Simulation summary

antifluorite Be$_2$C; PBEsol+D3; computed energy band gap 2.2 eV
ordered Mg$_{0.6}$Cd$_{0.4}$O (No. 71), on the lattice of Mg3Zn2O5; PBE+D3; computed energy band gap 1.8 eV
SnGeSi2O8 (P3), +2.4% biaxial strain in the (0001) plane, other dimensions held; PBE+D3; computed energy band gap 3.2 eV
GaAlNP (No. 25), +2% biaxial strain in the (001) plane, other dimensions held; LDA; computed energy band gap 0.0 eV
CsRbSnBr2Cl4 (I-4m2), +4.5% shear strain between [100] and [001]; GGA-PBEsol; computed energy band gap 1.9 eV
In$_2$Al$_3$P$_2$As$_3$ (No. 44); revTPSS; computed energy band gap 1.4 eV
face-centered cubic Al, +1% biaxial strain in the (001) plane; GGA-PBEsol; computed energy band gap 0.0 eV [experimental value: unstrained Al (Fm-3m): band gap = 0 eV (a metal, no gap)]
LaScO3 (Pnma), on the lattice of LaLuO3; GGA-PBEsol; computed energy band gap 3.8 eV [experimental value: unstrained LaScO3 (Pnma): band gap = 6.0 eV (onset of optical conductivity)]
Zn$_8$S$_3$Se$_3$Te$_2$ (No. 156); GGA-PBE; computed energy band gap 0.3 eV
NbNi9Al2 (P4/mmm), -1.5% uniaxial strain along [100]; PW91; computed energy band gap 0.0 eV
ordered In$_{0.5}$Ga$_{0.5}$S (No. 187), +2% biaxial strain in the (0001) plane; HSE06; computed energy band gap 1.5 eV
baddeleyite-type HfO$_2$, +2% uniaxial strain along [010]; WC; computed energy band gap 3.9 eV [experimental value: unstrained HfO2 (P21/c): band gap = 5.9 eV]
Ti$_2$NbMoAl$_{12}$ (No. 47), -1% biaxial strain in the (100) plane; PW91; computed energy band gap 0.0 eV
ZrNbCl6 (Fm-3m); LDA; computed energy band gap 0.0 eV
C, isolated sheet, -2% uniaxial strain in its plane, at right angles to a shortest lattice vector; GGA-PBE; computed energy band gap 0.0 eV
Hf$_2$CN (No. 166), +0.5% uniaxial strain along [100]; GGA-PBE; computed energy band gap 0.0 eV
Hg$_5$Zn$_3$S$_7$Se (No. 156), -1.5% biaxial strain in the (11-20) plane; HSE06 (remark: doubtful: the step to a band edge, which was taken from another method's bands, may not hold here); computed energy band gap 0.3 eV
cubic ZrO$_2$ (No. 225); MS2; computed energy band gap 3.7 eV [experimental value: band gap = 5.8 eV (cubic fluorite, indirect)]
rock-salt AlAs (Fm-3m); HSE06; computed energy band gap 0.0 eV [experimental value: AlAs (phase not stated): band gap = 2.23 eV (4 K, indirect)]
Hf$_3$VCN$_3$ (No. 38), +3% shear strain between [010] and [001]; PBE+rVV10L; computed energy band gap 0.0 eV
PtNiSi$_2$ (No. 31), +4.5% biaxial strain in the (010) plane, other dimensions held; LDA; computed energy band gap 0.0 eV
alpha-GeTe, +2.25% biaxial strain in the (0001) plane, other dimensions held; r2SCAN+SOC; computed energy band gap 0.7 eV [experimental value: unstrained GeTe (R3m): optical gap = 0.8 eV (crystalline, approximate absorption edge, probably Burstein-shifted above the true gap)]
brookite (TiO$_2$); GGA-PBEsol; computed energy band gap 2.3 eV [experimental value: band gap = 3.0 eV (brookite)]
Ge-I; B3LYP; computed energy band gap 0.0 eV